Calculations on α-stannous sulfide [Pnma] with r2SCAN+rVV10 yield a bulk elastic modulus of 32 GPa. Experimentally, SnS (Pnma) has a bulk modulus of 36.6 GPa (synchrotron powder XRD under pressure).

With r2SCAN, we obtain for tetragonal barium dioxide [I4/mmm] a bulk elastic modulus of 77 GPa. In experiments on it, the bulk modulus is 105 GPa.

With r2SCAN, we obtain for Na4TeBr2 [Cmmm] a bulk elastic modulus of 10 GPa.

Calculations on ScW2C3 [R-3m] with r2SCAN yield a bulk elastic modulus of 308 GPa.